Simulation summary

ZrNiSi2 [Pmn21] / DFT-PBEsol / cell volume per atom 14.0 Å3/atom
hexagonal diamond Si [P63/mmc], +1% biaxial strain in the (10-10) plane, other dimensions held / SCC-DFTB (tight binding) (remark: without LO-TO splitting) / highest-frequency Γ mode without LO–TO splitting 504 1/cm [experiment: unstrained Si (4-layer polytype, P63/mmc): highest zone-centre phonon 516 cm⁻¹ (powder, Raman at room temperature)]